compound; symmetry; system; method; remark; result; expt.
Ba2Fe2As4O11; I4/mcm, #140; -; r2SCAN+U; -; magnetic moment 0.0 μB per atom; -
CuAl5O9; P321; neutral O vacancy, O-rich; DFT-r2SCAN; -; ΔEf 2.6 eV; -
AgMo3O10; P2/c; (010) surface, on: cation; r2SCAN+U; -; adsorption energy for H2O bound to a cationic metal or metalloid centre -0.92 eV; -
Rh2SbTe3; Pc, #7; -; DFT-r2SCAN; -; atomic volume 23 A^3/atom; -
K2Gd4MgHf2O12; C2/c, #15; -; DFT-HSE06; -; theoretical minimum direct energy gap 5.19 eV; -
Zr2Fe2GeSi; P-6, #174; -; DFT-r2SCAN; -; energy of the FM state above the lowest magnetic order (collinear or noncollinear) 72 meV per magnetic atom; -
AgZn2InSe4; I-42m, #121; -; DFT-HSE06; -; atomic volume 26 A^3/atom; -
Lu2Se3; Ia-3, #206; -; DFT-r2SCAN; -; "elastic shear modulus 27 GPa; modulus of elasticity in tension 69 GPa"; -
ZrTa2C3; Fddd, #70; -; DFT-r2SCAN; -; bulk modulus B0 302 GPa; -
VMnP; P4/nmm, #129; (001) surface plane; r2SCAN+rVV10; -; surface formation energy 2.1 J/m2; -
SrN2; I4/mmm, #139; (110) surface plane; RPBE; -; RPBE ΔE_ads(*H) 0.43 eV; -
CuMg2InTe4; I-4; -; r2SCAN+rVV10; -; "density ρ 4.84 g/cc; E_hull (compound itself excluded from the hull) 22 meV/atom; atomisation energy per atom 3.21 eV/atom"; -
Cs20Na2Cu8TiNb8MoTe40; C2, #5; -; r2SCAN+rVV10; -; "density ρ 4.88 g/cc; E_hull (compound itself excluded from the hull) 31 meV/atom; atomisation energy per atom 3.53 eV/atom"; -
Ba2CoWO6; Fm-3m, #225; -; r2SCAN+U; -; magnetic moment 0.0 μB per atom; saturation moment per atom = 0.21 μB (in a saturating field, 1.6 K, pulsed-field magnetization)
TaVO5; Pnma, #62; -; r2SCAN+U; -; magnetic moment 0.0 μB per atom; -
Cs8PdI6; P4/mmm; -; r2SCAN+rVV10; -; formation energy -1.4 eV/atom; -
SrIr4Sn6; I-42m, #121; neutral vacant Sr site; DFT-r2SCAN; -; total magnetic moment difference (cell with one vacancy minus perfect cell) 0.00 μB; -
RuAl2; Fddd; -; DFT-HSE06; -; "theoretical minimum direct energy gap 1.71 eV; theoretical electronic band gap Eg with SOC included 0.58 eV"; band gap = 0.3 eV (polycrystal, 95% dense, Arrhenius fit of resistivity above 500 K)
Ta28HgTe4Se4; P-42m; -; r2SCAN+rVV10; -; formation energy -0.2 eV/atom; -
LiPb3SiSe4Br3; P6_3, #173; -; DFT-HSE06; -; atomic volume 29 A^3/atom; -
Zn19Hf20N40; Cm, #8; -; DFT-r2SCAN; -; atomic volume 12 A^3/atom; -
KNb2Ni8Bi2; I4/mmm, #139; -; DFT-r2SCAN; -; "elastic shear modulus 40 GPa; modulus of elasticity in tension 102 GPa"; -
LaTh2Ru3; Pmmn, #59; -; DFT-r2SCAN; -; atomic volume 23 A^3/atom; -
Rh2ZnGe2; P-3m1, #164; -; DFT-r2SCAN; -; formation energy -0.4 eV/atom; -
FeGa3; P4_2/mnm, #136; -; r2SCAN+rVV10; -; "density ρ 7.16 g/cc; E_hull (compound itself excluded from the hull) -20 meV/atom; atomisation energy per atom 3.61 eV/atom"; -
KBa3Cu8S8; C2/m, #12; (221) surface plane; PET-MAD, on structures that it relaxed and DFT didn't; on (221), next to Cu and S; "Ea(H2(g) dissociative adsorption, MLIP//MLIP) 1.29 eV; ETS for H2 dissociation (relaxed and evaluated with an ML potential) 1.29 eV; MLIP energy of adjacent coadsorbed H2 fragments (MLIP-relaxed structures) 1.17 eV"; -
IrCuB; Fdd2, #43; (110) surface plane, slab: large; RPBE; -; "energy of adsorption of H2O (GGA-RPBE) -0.53 eV; energy of adsorption of NH3 (GGA-RPBE) -0.89 eV; DFT-RPBE adsorption energy of H2O relative to that of NH3 0.37 eV"; -
SnICl; Pca2_1, #29; -; r2SCAN+rVV10; -; magnetic moment 0.0 μB per atom; -
W5N6; P63/mcm; (0001) surface; r2SCAN+rVV10; -; surface formation energy 2.9 J/m2; -
calcium ferrite-type MgAl2O4; Pnma; (001) surface; r2SCAN+rVV10; -; "CBM depth below vacuum (semi-local functional) 1.40 eV; semilocal ionization energy 7.70 eV"; -
BaCaSiO4; P212121; -; an estimate of Ce³⁺'s light (r2SCAN+U ΔSCF and a learned potential's force constants, scaled to measurement); -; estimated Ce³⁺ 5d–4f photoluminescence (PL) energy 3.08 eV; -
cubic double perovskite Sr2AlSbO6; -; -; DFT-HSE06; -; "theoretical minimum direct energy gap 4.23 eV; theoretical electronic band gap Eg with SOC included 4.23 eV"; -